How well do first-principles methods describe C10H10Br2O2 (Cc)?

Volume: calculated: HSE06+D3 11.32 Å³/atom; DFT (LDA) 10.05 Å³/atom; r2SCAN+D3(BJ) 10.91 Å³/atom; r2SCAN+rVV10 10.76 Å³/atom; PET-OMAD-S+D3(BJ) (machine-learned potential) 10.6 Å³/atom; rVV10 10.81 Å³/atom | experiment: 11.84 Å³/atom (295 K, diffraction)